| Formula | Space group | System | Functional | Remark | Result | lab value |
|---|---|---|---|---|---|---|
| IrTiSi2 | P21/m, No. 11 | uniaxial strain ε = +2.25% along [001] | TPSS | - | near-Fermi-level density of states (DOS, window half-width ≈ 0.2 eV) 0.578 states/eV per atom | - |
| TiNiSi2 | P4/mmm | +2% uniaxial strain along [001] | MACE-MPA-0 (machine-learned potential) | - | cell volume per atom 12.6 Å^3/atom | - |
| PtSr2SeO6 | C2/m, No. 12 | at the lattice parameters of Sr2PtTeO6 | HSE06@PBE | - | calculated direct band gap 3.697 eV | - |
| anatase (TiO2) | - | (110)-plane biaxial strain: +1%, cell clamped out of plane | RPBE | - | electron effective mass m* 0.63 m_e | unstrained TiO2 (anatase, I41/amd): electron mass 1 m_e (smallest effective mass, slightly oxygen-deficient) |
| ZrSi | P63/mmc | +0.8% biaxial strain in the (0001) plane | PBEsol | - | lattice constant c 6.758 Å; mass density 4.894 g/cc; mean distance to the closest neighbouring atom 2.732 Å; minimum first-shell distance around Si 2.732 Å; maximum first-shell bond length around silicon 2.732 Å; relative change in the (0001) interplanar spacing -0.657 % | unstrained ZrSi (phase not stated): density 5.65 g/cm³ (X-ray) |
| alpha-quartz SiO2 | P3221 | - | PBE | - | static dielectric constant 4.6 | static permittivity 4.5 (quartz, at 1.8 GHz) |
| TaSbSe5 | Cmcm, No. 63 | - | PBE | - | cell volume per atom 47.7 Å^3/atom | - |
| GaInO3 | R-3, No. 148 | - | PBE | - | electron effective mass m* 0.17 m_e | - |
| GaInCu2O4 | P-3m1, No. 164 | - | vdW-DF-C09 | without LO-TO splitting | highest phonon wavenumber at q = 0 (without LO–TO splitting) 723 cm-1 | - |
| AlGaCu2O4 | P2/m, No. 10 | under an applied pressure of 2.5 GPa | PBE+D3 | - | electron effective mass m* 0.53 m_e | - |
| wurtzite ZnO | - | - | PW91 | - | cell volume per atom 12.3 Å^3/atom | volume 11.90 Å³/atom (293 K, diffraction) |
| GeSiC2 | P3m1 | +3.6% biaxial strain in the (11-20) plane | PBEsol | - | cell volume per atom 11.8 Å^3/atom | - |
| WTa2C3 | I4/mmm, No. 139 | - | PBE | - | unit-cell parameter a 3.142 Å; lattice constant c 13.35 Å; mass density 14.67 g/cc; mean distance to the closest neighbouring atom 2.210 Å | - |
| arsenopyrite-type RuSbS | - | uniaxial strain ε = +1.5% along [010] | PET-MAD-S 1.6 (machine-learned potential) | - | strain energy 3.351 meV/atom; uniaxial stress (tension positive) 3.763 GPa | - |
| GaBP2 | P3m1, No. 156 | (0001) biaxial strain, ε = +1.6% | PBEsol | - | lowest optical phonon frequency at Γ (imaginary shown as negative) 115.7 cm-1 | - |
| Ti2SrBaS6 | P-6m2, No. 187 | - | PBE | - | heat of formation -1.67 eV/atom | - |